DFT results

cubic RbK2Bi (Fm-3m, #225)
functional: HSEsol
computed widest gap near the Fermi level: 0.780 eV
computed gap between filled and empty levels: 0.780 eV

WCo3 (I4/mmm), (100) surface, 3.6 Å film
functional: r2SCAN
remark: doubtful
work function: 4.48 eV

MnP-type FeAs (Pnma, orthorhombic), (001) facet, 11.8 Å film
functional: HSEsol
remark: not the ground state
net magnetic moment: 1.00 μB per atom

lanthanum yttrium antimonide (La$_{5}$YSb$_{6}$) (C2/m, monoclinic)
functional: PET-OMAD-S (machine-learned potential)
bulk modulus: 51 GPa

Ca3ZrPd4 (P4/mmm), (110) surface, 9.6 Å film
functional: HSE06
computed band gap: 0.00 eV

Al$_{3}$PAsSb (C222$_{1}$, orthorhombic)
functional: HSEsol
computed band gap: 1.76 eV

intermetallic Ni$_{5}$Sn (R32, rhombohedral)
functional: PBEsol
spin polarisation near the Fermi level: -6.03 %
largest spin moment on one atom: 0.096 μB

intermetallic BaSrMgPd (R3m, rhombohedral), (11$\bar{2}$0) facet, 4.6 Å film
functional: PBEsol
work function: 2.52 eV

B$_{4}$AlSbP$_{2}$As$_{2}$ (Imm2, orthorhombic)
functional: PET-MAD-S 1.6 (machine-learned potential)
bulk modulus: 122 GPa

strontium indium gallium oxide (Sr$_{2}$InGa$_{3}$O$_{8}$) (R$\bar{3}$m, rhombohedral)
functional: r²SCAN+D3(BJ)-ATM
hole mass (harmonic mean over directions): 3.889 m_e
highest zone-centre vibration of the computed cell: 683.6 cm⁻¹
energy of mixing from SrIn2O4 and SrGa2O4 in the Fd-3m structure: 4.299 meV/atom

intermetallic Zr$_{4}$IrPt (P4/mcc, tetragonal), neutral missing Ir atom, 24-atom cell, from the pure elements
functional: r2SCAN
formation energy: 3.58 eV

chromium sulfide (CrS$_{2}$) (R3m, rhombohedral), two-dimensional structure, 1 layer
functional: r²SCAN+D3(BJ)
computed band gap: 0.99 eV

potassium platinum arsenide (K$_{2}$PtAs$_{2}$) (C2/c, monoclinic), neutral As self-interstitial, 30-atom cell
functional: PBE0
remark: doubtful: a hybrid seldom loses a moment, so this one has probably kept a false state from its start
computed widest gap near the Fermi level: 1.034 eV
computed gap between filled and empty levels: 0.000 eV
net spin moment of the cell: 0.000 μB
largest spin moment on one atom: 0.000 μB

Zn$_{4}$SSe$_{2}$Te (R3m, rhombohedral), (11$\bar{2}$0) facet, 6.0 Å film
functional: PBEsol
surface energy: 0.38 J/m²

intermetallic ZrPdAg (P4/nmm, tetragonal), substitutional W on the Zr site, 1 in 8
functional: PBEsol
remark: doubtful
substitution energy: 1.23 eV

ZnAg$_{2}$SiTe$_{4}$ (I$\bar{4}$2m, tetragonal)
functional: BEEF-vdW
computed gap between filled and empty levels: 0.182 eV

intermetallic Ag$_{2}$CuAl$_{2}$ (Imm2, orthorhombic), (010) facet, 3.8 Å film
functional: LDA
remark: doubtful: it includes the strain energy of another functional's geometry
surface energy: 1.42 J/m²

SnPbPo$_{2}$ (R$\bar{3}$m, rhombohedral), (11$\bar{2}$0) facet, 4.6 Å film
functional: HSE06
computed band gap: 0.98 eV

CaAgZn4 (F-43m), neutral Ca-on-Ag antisite, 24-atom cell
functional: PBEsol
density of states within about 0.4 eV of the Fermi level: 0.374 states/eV per atom

RuNdAsO (P4/nmm, tetragonal), (100) facet, 4.0 Å film
functional: PET-OMat-S (machine-learned potential)
surface energy: 1.29 J/m²

intermetallic CaMgAl (C2/m, monoclinic)
functional: r²SCAN+D4
density of states within about 0.4 eV of the Fermi level: 0.530 states/eV per atom

intermetallic VCo$_{4}$Ga$_{3}$ (I4/mmm, tetragonal)
functional: r2SCAN
transverse speed of sound in a polycrystal: 3.337 km/s
elastic Debye temperature: 488.5 K

calcium palladium zinc germanide (Ca$_{2}$Pd$_{4}$ZnGe$_{3}$) (P$\bar{4}$m2, tetragonal), substitutional In on the Pd site (site 1 of 3), 1 in 16
functional: rev-vdW-DF2
remark: doubtful: it includes the strain energy of another functional's geometry
substitution energy: 0.98 eV

intermetallic PtAg$_{3}$ (Pm$\bar{3}$m, cubic), substitutional Re on the Ag site, 1 in 24
functional: HSE06
density of states within about 0.4 eV of the Fermi level: 0.280 states/eV per atom

intermetallic Cu$_{5}$Al (P$\bar{6}$2m, hexagonal), (10$\bar{1}$0) facet, 15.3 Å film
functional: r2SCAN
density of states within about 0.2 eV of the Fermi level: 0.333 states/eV per atom

alpha-Ga$_{2}$O$_{3}$ (R$\bar{3}$c, rhombohedral)
functional: r2SCAN
volume: 9.7 Å³ per atom
experiment: Ga2O3 (C2/m): volume 10.44 Å³/atom (273 K, diffraction)

Ti4AuAsN2 (P-6m2), (11-20) surface, 4.6 Å film
functional: rev-vdW-DF2
remark: doubtful: it includes the strain energy of another functional's geometry
surface energy: 1.98 J/m²

Mo4Cr (I4/m), (110) surface, 4.9 Å film
functional: HSE06
density of states within about 0.2 eV of the Fermi level: 0.693 states/eV per atom

L12 Co$_{3}$Ta, substitutional Ga on the Ta site, 1 in 8
functional: r2SCAN
density of states within about 0.4 eV of the Fermi level: 0.909 states/eV per atom

FeB4 (P63/mmc), (10-10) surface, 7.4 Å film
functional: PBEsol
work function: 5.13 eV

silver gallium bismuth sulfide (Ag$_{3}$GaBi$_{3}$S$_{8}$) (R$\bar{3}$m, rhombohedral), neutral Ga antisite on the Ag site, 30-atom cell
functional: LDA
density of states within about 0.4 eV of the Fermi level: 0.125 states/eV per atom

zirconium copper silicide (ZrCu$_{2}$Si$_{2}$) (I4/mmm, tetragonal)
functional: PBEsol
formation energy: -0.55 eV per atom